Compound, Space group, System, Theory, Remark, Result, experiment
orthorhombic lanthanum gallium oxide, Pnma, biaxially strained by -0.75% in the (001) plane, GGA-PBEsol, -, volume per atom 11.6 Å³/atom, unstrained LaGaO3 (Pnma): volume = 11.78 Å³/atom (diffraction)
Sr4CaCdO6, C2/m, -, GGA-PBEsol, -, bulk modulus K 102 GPa, -
double perovskite Ba2LuO6Sb, -, -, r2SCAN meta-GGA, -, mass density 7.574 g cm⁻³; mean nearest-neighbour distance 2.206 Å; unit-cell parameter a 8.365 Å; mean distance d_avg of the 6 nearest atoms from the Lu site 2.189 Å, -
tetragonal GaPPt5, P4/mmm, [110] axis strained uniaxially by -1.5%, r2SCAN meta-GGA, -, unit-cell parameter a 3.890 Å; length of lattice vector c 6.927 Å; mass density 17.05 g cm⁻³; mean nearest-neighbour distance 2.511 Å; minimum first-shell coordination distance d_min of Pt 2.426 Å; maximum first-shell bond length around platinum 2.800 Å, "unstrained GaPPt5 (tetragonal, P4/mmm): a = 3.897, c = 6.651 Å"
Ba2SrCaO4, P2/m, -, r2SCAN meta-GGA, -, heat of formation -2.86 eV/atom, -
MgVGe, P4/nmm, at 4 GPa, DFT-LDA, -, N(E) within ~0.2 eV of E_F 0.489 states/eV per atom, -
orthorhombic NbPd2, Immm, biaxially strained by -2% in the (100) plane, r2SCAN meta-GGA, -, N(E) within ~0.2 eV of E_F 0.578 states/eV per atom; ⟨v_F⟩ 5.339 10⁵ m/s; ΔE vs. the undeformed cell 13.29 meV atom⁻¹; mean in-plane stress σ_∥ (positive = tensile) -6.563 GPa, -
NbMoCu, P4/nmm, -, PET-OMat-S (machine-learned potential), without LO-TO splitting, top zone-centre optical mode 237 1/cm, -
orthorhombic silicon(IV) sulfide, Pna21, -, HISS, -, "computed direct gap E_g,dir 4.927 eV", -
rhombohedral Cl6CsNa2Y, R3, -, HSE06 hybrid DFT, -, computed bandgap 6.55 eV, -
hexagonal CuPtW, P-6m2, -, HSE06 hybrid DFT, -, second-order elastic constant C13 115.5 GPa; second-order elastic constant C33 657.9 GPa; second-order elastic constant C44 68.35 GPa; ν (Hill average) 0.317; longitudinal wave velocity of the polycrystalline aggregate 4.960 km/s; v_t (polycrystal) 2.570 km/s, -
monoclinic AsBiSe2Te, P21/m, under 3 GPa pressure, PET-OMAD-S+D3(BJ) (machine-learned potential), -, lowest optical phonon frequency at Γ (imaginary shown as negative) 46.22 1/cm, -